Simulation summary

[PBEsol] MgCd₂Zn₂O₅ [Imm2, No. 44]: electron effective mass m* = 0.11 m_e
[PBEsol] CuAuSn [F-43m]: lowest ω_opt(Γ) (< 0 if imaginary) = 115.5 cm^-1
[PET-MAD-S 1.6 (machine-learned potential)] KAuBr₂ [P6₃/mmc, No. 194], fixed KAuCl₂ cell: lowest ω_opt(Γ) (< 0 if imaginary) = -28.53 cm^-1
[PBEsol] InAl3N2As2 [P3m1], -0.5% biaxial strain in the (11-20) plane: (112̄0) out-of-plane strain = 0.483 %
[PET-OMat-S (machine-learned potential)] LiNbTe₂ [P6₃/mmc, No. 194]: average volume per atom = 23.2 Å^3/atom
[LDA] FeB-type HfSi: formation energy per atom = -0.90 eV atom⁻¹; vs measured: formation enthalpy -34 kcal/mol (298 K, listed as formation energy)
[r2SCAN] Sn₃Te₂I₂ [C2/m, No. 12]: electron effective mass m* = 0.23 m_e
[PBEsol] Zn₄SSe₃ [Cm, No. 8], biaxial ε∥ = -0.5%, (001) plane: average volume per atom = 21.4 Å^3/atom
[MACE-MPA-0 (machine-learned potential)] ZrAgZn₂ [F4̄3m, No. 216]: bulk modulus K = 106 GPa
[HSE12] Ti₂AlCu [P4/mmm, No. 123] (remark: doubtful: the cell is unstable against strain in DFT): C11 = 136.6 GPa, C12 = 103.1 GPa, C13 = 120.2 GPa, C33 = 155.9 GPa, C44 = 78.61 GPa
[HSE06] Pt2Mo-type VNi₂ [Immm, No. 71], biaxial ε∥ = -0.8%, (010) plane: calculated band-gap energy = 0.00 eV
[r2SCAN] In2B2PAs3 [Cm]: lattice parameter a = 13.73 Å, lattice parameter b = 3.757 Å, unit-cell edge length c = 6.754 Å, mass density = 5.342 g/cm3, average nearest-neighbor distance = 2.215 Å, interaxial angle β in the conventional cell = 115.2 degrees
[r2SCAN+D3(BJ)] Mg2CdO3 [Immm]: average electronic part of the relative permittivity = 3.762, direction-averaged n(0) = 1.940
[Tersoff (force field)] wurtzite GaAs [P63mc], -3% biaxial strain in the (11-20) plane: average volume per atom = 21.8 Å^3/atom; vs measured: unstrained GaAs (F-43m): volume 22.59 Å³/atom (diffraction)
[r2SCAN] TiGeN₂O [Cc, No. 9]: electron effective mass m* = 2.15 m_e
[SOGGA] Cu₂HgSiSTe₂Se [Cm, No. 8], +2.4% [001]/[010] shear strain: lowest ω_opt(Γ) (< 0 if imaginary) = 20.84 cm^-1